First-principles data

HSE06@PBE gives In$_3$GaAl$_2$N$_6$ (space group No. 156) (+0.5% equibiaxial strain in (10$\bar{1}$0)) a calculated min. direct gap of 1.173 eV.
rVV10 predicts that hexagonal GeSb4Te7 (space group P-3m1) (-2.4% biaxial strain in the (0001) plane) has a calculated min. direct gap of 0.241 eV.
GGA-PBE predicts that WMoO$_6$ (space group No. 25) (uniaxial strain ε = +1.5% along [100]) has a calculated min. direct gap of 0.744 eV.
GGA-PBEsol predicts that Ba$_3$B$_2$As$_4$ (space group No. 19) (-1% equibiaxial strain in (010)) has a calculated min. direct gap of 1.353 eV.
HSE06@PBE predicts that Zr$_2$Sn$_2$S$_7$Se (space group No. 156) has a calculated min. direct gap of 2.072 eV.
PBE0@PBE gives AsSI (space group No. 62) a calculated min. direct gap of 2.956 eV.
PBE0@PBE gives Pb$_3$F$_5$I (space group No. 36) (under an applied pressure of 4.5 GPa) a calculated min. direct gap of 5.136 eV.
DFT-LDA predicts that Li$_3$OBr (space group No. 221) (in the Li$_3$OCl lattice) has a calculated min. direct gap of 4.354 eV.
HSE06 hybrid DFT gives Na$_2$CuBr$_3$ (space group No. 164) a calculated min. direct gap of 3.240 eV.
HSE06 hybrid DFT gives Si a calculated min. direct gap of 3.317 eV. As measured, Si (Fd-3m) has a smallest direct gap of 3.48 eV.
PBE+D3(BJ) gives α-ZrNCl (space group No. 59) a calculated min. direct gap of 1.843 eV. Measurements on ZrNCl (R-3m) find a smallest direct gap of 3.4 eV (at an unstated temperature, by optical absorption).
r2SCAN meta-GGA gives Sc$_4$Al$_3$N$_7$ (space group No. 166) (-4.5% equibiaxial strain in (0001)) a calculated min. direct gap of 1.610 eV.